First-principles data

formula, symmetry, method, result, measured
InGa2Al3P3As3, Cm, PET-OMAD-S+D3(BJ) (machine-learned potential), Voigt–Reuss–Hill shear modulus 36.37 GPa; VRH-averaged elastic modulus E 94.02 GPa; ω_max(Γ) of the simulation cell 428.4 cm-1; ΔH_mix relative to GaAlPAs (R3m) and InAlPAs (R3m) -4.062 meV/atom; ν (Hill average) 0.292; estimated Vickers hardness (empirical correlation) 5.493 GPa, -
GaAlNP, P3m1, PBEsol, Voigt–Reuss–Hill shear modulus 56.43 GPa; VRH-averaged elastic modulus E 145.5 GPa; elastic stiffness coefficient c11 184.7 GPa; elastic stiffness coefficient c12 71.53 GPa; elastic stiffness coefficient c13 74.20 GPa; elastic stiffness coefficient c33 229.7 GPa, -
MgSiN2, R3m, PBE+D3(BJ), Voigt–Reuss–Hill shear modulus 82.16 GPa; VRH-averaged elastic modulus E 210.4 GPa; elastic stiffness coefficient c11 310.5 GPa; elastic stiffness coefficient c12 104.2 GPa; elastic stiffness coefficient c13 61.18 GPa; elastic stiffness coefficient c33 363.4 GPa, "MgSiN2 (Pna21): shear modulus 113 GPa (powder), Young's modulus 281 GPa (powder)"
SnSi3Ge2C2, #8, PET-MAD-S 1.6 (machine-learned potential), Voigt–Reuss–Hill shear modulus 65.42 GPa; VRH-averaged elastic modulus E 162.6 GPa; ω_max(Γ) of the simulation cell 671.9 cm-1; ν (Hill average) 0.243; estimated Vickers hardness (empirical correlation) 9.878 GPa; longitudinal wave velocity of the polycrystalline aggregate 6.416 km s⁻¹, -
Zr2TiSi3O12, #3, rigid-ion Morse (force field), Voigt–Reuss–Hill shear modulus 16.01 GPa; VRH-averaged elastic modulus E 42.52 GPa; ω_max(Γ) of the simulation cell 1032 cm-1; ΔH_mix relative to TiSiO4 (P2) and ZrSiO4 (P2) -23.93 meV/atom; ν (Hill average) 0.327; longitudinal wave velocity of the polycrystalline aggregate 4.569 km s⁻¹, -
GaAlAsSb, #156, MACE-MPA-0 (machine-learned potential), Voigt–Reuss–Hill shear modulus 28.64 GPa; VRH-averaged elastic modulus E 73.79 GPa; elastic stiffness coefficient c11 97.30 GPa; elastic stiffness coefficient c12 41.51 GPa; elastic stiffness coefficient c13 32.05 GPa; elastic stiffness coefficient c33 117.0 GPa, -
Cs12O2Br5Cl3, #155, PBEsol, Voigt–Reuss–Hill shear modulus 6.62 GPa; VRH-averaged elastic modulus E 16.61 GPa; ω_max(Γ) of the simulation cell 217.4 cm-1; ΔH_mix relative to Cs6OCl4 (R-3c) and Cs6OBr4 (R-3c) 5.404 meV/atom; ν (Hill average) 0.256; longitudinal wave velocity of the polycrystalline aggregate 2.235 km s⁻¹, -
Nb5VN6, #174, MACE-MPA-0 (machine-learned potential), Voigt–Reuss–Hill shear modulus 83.27 GPa; VRH-averaged elastic modulus E 226.2 GPa; elastic stiffness coefficient c11 389.8 GPa; elastic stiffness coefficient c12 242.5 GPa; elastic stiffness coefficient c13 166.4 GPa; elastic stiffness coefficient c33 461.4 GPa, -
Li3AgH4F8, #166, PBEsol, Voigt–Reuss–Hill shear modulus 14.78 GPa; VRH-averaged elastic modulus E 40.13 GPa; elastic stiffness coefficient c11 62.71 GPa; elastic stiffness coefficient c12 28.70 GPa; elastic stiffness coefficient c13 32.30 GPa; elastic stiffness coefficient c33 133.9 GPa, -
Hf2ZrTiCu4Si8, #107, PET-MAD-S 1.6 (machine-learned potential), Voigt–Reuss–Hill shear modulus 87.85 GPa; VRH-averaged elastic modulus E 214.4 GPa; ω_max(Γ) of the simulation cell 395.8 cm-1; ΔH_mix relative to HfZrCu2Si4 (P4mm) and HfTiCu2Si4 (P4mm) 10.67 meV/atom, -
Hf3ZrN4, Pm-3m, PET-OMat-S (machine-learned potential), Voigt–Reuss–Hill shear modulus 133.8 GPa; VRH-averaged elastic modulus E 340.9 GPa; ω_max(Γ) of the simulation cell 496.7 cm-1; ΔH_mix relative to HfN (Fm-3m) and ZrN (Fm-3m) 1.206 meV/atom; ν (Hill average) 0.274; longitudinal wave velocity of the polycrystalline aggregate 5.976 km s⁻¹, -
Ga3Al2PAs4, #160, PBEsol, Voigt–Reuss–Hill shear modulus 43.13 GPa; VRH-averaged elastic modulus E 108.2 GPa; elastic stiffness coefficient c11 139.2 GPa; elastic stiffness coefficient c12 45.10 GPa, -